Computed values

formula	theory	density of states within about 0.2 eV of the Fermi level [states/eV per atom]	spin polarisation near the Fermi level [%]	largest spin moment on one atom [μB]	experiment
cubic lanthanum ferrite	DFT-r2SCAN	0.299	-34.38	3.720	LaFeO3 (Pnma): ordered moment = 3.77 μB (powder, for Fe, time-of-flight neutron diffraction)